Benchmark for C10H9NO2Se (P-1)

### Volume
| source | value | notes |
|---|---|---|
| r2SCAN+rVV10 | 9.65 Å³/atom | calculated |
| measured | 10.50 Å³/atom | 298 K, diffraction |